HSE06@PBE gives wurtzite GaP (P63mc) a computed VBM–CBM gap of 2.03 eV. Measurements on GaP (P63mc) find a band gap of 2.19 eV (nanostructure, film, 10 K, photoluminescence excitation). LDA predicts that CuInSnGeO6 (No. 146) has a computed VBM–CBM gap of 0.00 eV. PBEsol gives SnGeO4 (No. 109) a computed VBM–CBM gap of 1.03 eV. PBE predicts that InGaS3 (No. 161) has a computed VBM–CBM gap of 0.43 eV. In the lab, InGaS3 (P61) shows a band gap of 2.73 eV (imaging spectroscopic ellipsometry). r²SCAN gives YSe (yttrium monoselenide) (No. 71) a computed VBM–CBM gap of 0.00 eV. When YSe (Fm-3m) is measured, the band gap is 0 eV (a metal, no gap). r2SCAN+rVV10 predicts that SrCaHfZrO6 (I-4) has a computed VBM–CBM gap of 4.46 eV. PBE predicts that RhAl3(110) (No. 123) (6.1 Å thin film) has a computed VBM–CBM gap of 0.00 eV. PBE predicts that a sheet of SnGe3S4Se4 has a computed VBM–CBM gap of 0.31 eV. r²SCAN gives B2 rubidium bromide a computed VBM–CBM gap of 4.82 eV. Experimentally, RbBr (Fm-3m) has a band gap of 7.7 eV (single crystal). LDA gives CrBr3 (chromic bromide) (No. 148) a computed VBM–CBM gap of 1.10 eV. In experiments on it, the optical gap is 1.48 eV (1.6 K, photoluminescence). r2SCAN+D3(BJ) gives a sheet of BiSbSeTe2 (No. 160) (3-layer stack) a computed VBM–CBM gap of 0.31 eV. WC gives a (110)-oriented surface of ZnTe (zinc telluride) (8.7 Å thin film) a computed VBM–CBM gap of 1.76 eV. In the lab, bulk ZnTe (F-43m) shows a band gap of 2.26 eV (298 K). HSE06@PBE predicts that wurtzite boron nitride has a computed VBM–CBM gap of 6.62 eV. Measurements on BN (hexagonal, P63/mmc) find a band gap of 5.97 eV (bulk). PBE0@PBE predicts that a sheet of Al5GaSe4S2 has a computed VBM–CBM gap of 3.46 eV. LDA gives a (100)-oriented surface of LaCuOS (lanthanum copper oxysulfide) (No. 129) (3.9 Å thin film) a computed VBM–CBM gap of 1.29 eV. Measurements on bulk LaCuOS (tetragonal, P4/nmm) find an optical gap of 3.14 eV (direct). PBEsol predicts that MgZn3O4 (No. 156) has a computed VBM–CBM gap of 1.11 eV. As measured, Mg0.25Zn0.75O (alloy, wurtzite, P63mc) has a band gap of 3.8 eV (film, 300 K, optical absorption).